* SiC [P-6m2]: PET-OMAD-S (machine-learned potential) volume 10.9 Å³/atom; vs measured: SiC (R3m): volume 10.33 Å³/atom (diffraction)